We ran DFT-PBEsol on A15 Nb3Si in Pm-3n and found that its volume is 16.1 Å³/atom. In experiments on Nb3Si (Pm-3m), the volume is 18.79 Å³/atom (diffraction). We ran HSE03 on Zr2MnIr2CuAl2 in P-4m2, tetragonal and found that its volume is 15.2 Å³/atom. When CaSnO2 in Pmmn, orthorhombic is calculated with DFT (LDA) (remark: doubtful: it includes the strain energy of another functional's geometry), the formation energy is -2.28 eV/atom. When CrIr in P4/mmm, tetragonal is calculated with PBEsol+SOC, the density of states within about 0.4 eV of the Fermi level is 1.049 states/eV per atom, the largest spin moment on one atom is 0.687 μB and the largest orbital moment on one atom, in size is 0.009 μB. When CaVAsO6 in P312 is calculated with DFT (LDA) (remark: doubtful), the hole mass (harmonic mean over directions) is 4.228 m_e. We ran DFT-HSE06 on CdH12TeO9 in R3, rhombohedral (at 4.5 GPa) and found that its change in volume is -11.29 %. We ran DFT-r2SCAN on UBiTe in P4/nmm, tetragonal (+1% (001) biaxial strain) and found that its net magnetic moment is 0.94 μB/atom. As measured, unstrained UBiTe (P4/nmm) has a saturation moment per atom of 0.7333 μB (single crystal, along c, 2 K, VSM magnetisation against field). We ran DFT-HSE06 on Cs2BaCd2S4 in C2/m, monoclinic and found that its mean distance from the S site to its first shell of neighbours is 2.600 Å. When sodium cyanide (NaCN) in Cc, monoclinic (at 0.5 GPa) is calculated with SOGGA, the calculated smallest direct gap is 4.745 eV. When Au7Ni2 in P-31m, trigonal is calculated with SevenNet-l3i5 (machine-learned potential) (remark: without LO-TO splitting), the highest zone-center phonon frequency is 133 cm-1. We ran DFT-r2SCAN on ordered Hf0.25Zr0.25Ti0.5O2 in P-42m, tetragonal and found that its volume is 10.5 Å³/atom. We ran DFT-PBEsol on a sheet of CdI2 and found that its mean electron effective mass is 0.45 m_e. We ran DFT-PBEsol on BaSrYFeO6 in F-43m and found that its calculated band gap is 0.20 eV. We ran rev-vdW-DF2 on TlGaSeTe in P-6m2, hexagonal (-4.5% (0001) biaxial strain) and found that its volume is 30.0 Å³/atom. We ran r2SCAN+D3(BJ) on PtTa2S4Se2 in C2/m, monoclinic (uniaxial [010] strain of -1.2%) and found that its volume is 20.1 Å³/atom. We ran DFT-HSE06 on HgCd6Se5Te2 in R3m, rhombohedral and found that its density is 5.881 g/cm³, its mean distance to the nearest neighbour is 2.695 Å, its lattice constant a is 4.431 Å, its lattice constant c is 75.96 Å and its mean distance from the Hg site to its 4 nearest neighbours is 2.754 Å. When Co2PdCu2 in C2/m is calculated with PET-OMat-S (machine-learned potential), the bulk modulus is 164 GPa. We ran PET-MAD-S 1.6 (machine-learned potential) on Fr2KAlCl6 in Fm-3m, cubic and found that its longitudinal speed of sound in a polycrystal is 3.124 km/s, its transverse speed of sound in a polycrystal is 1.728 km/s and its elastic Debye temperature is 183.5 K. When Bi3Se4 in R-3m, rhombohedral (at 0.5 GPa) is calculated with DFT (LDA), the density of states within about 0.2 eV of the Fermi level is 0.393 states/eV per atom. We ran PET-MAD-S 1.6 (machine-learned potential) on Ba3Ga2Ge2 in Immm, orthorhombic and found that its lowest optical phonon at the zone centre (negative if imaginary) is 51.02 cm⁻¹. We ran DFT-PBEsol on CuInSi2O6 in R3 (+0.5% biaxial strain in the (0001) plane) and found that its volume is 9.9 Å³/atom. We ran GLLB-SC on RbVBr6 in F-43m, cubic and found that its calculated band gap is 1.02 eV. We ran OFR2 on PbCd2SeTe2 in Cm, monoclinic and found that its mean electron effective mass is 0.35 m_e. When Ba3ZnAs2O in P4/mmm, tetragonal (at 2 GPa) is calculated with PBE0, the calculated smallest direct gap is 1.742 eV and the median energy of the optical transitions is 5.757 eV. We ran PET-OMat-S (machine-learned potential) on Si5CSn4 in R3m, rhombohedral (at 1.5 GPa) and found that its volume is 23.5 Å³/atom. When TiTaFeCo in F-43m, cubic (-1% (001) biaxial strain) is calculated with DFT-r2SCAN, the mean in-plane stress, positive in tension is -3.313 GPa. We ran DFT (LDA) on Pd4Ni in R-3m, rhombohedral (ferromagnetically ordered) and found that its net magnetic moment is 0.37 μB/atom. We ran DFT-HSE06 on Ti2Si3C5 in I-4m2, tetragonal and found that its calculated band gap is 1.05 eV. When A15 iron in Pm-3n, cubic is calculated with DFT-r2SCAN, the volume is 12.0 Å³/atom. In the lab, Fe (Im-3m) shows a volume of 11.77 Å³/atom (300 K, diffraction). When Nb3Ag4 in I4/mmm, tetragonal is calculated with DFT-PBEsol, the formation energy is 0.28 eV/atom. When Mg2Al2Se5 in P-3m1, trigonal (at 2 GPa) is calculated with rev-vdW-DF2, the mean electron effective mass is 0.17 m_e. We ran DFT-r2SCAN on ScPdSb2 in P4/nmm, tetragonal and found that its density of states within about 0.4 eV of the Fermi level is 0.562 states/eV per atom.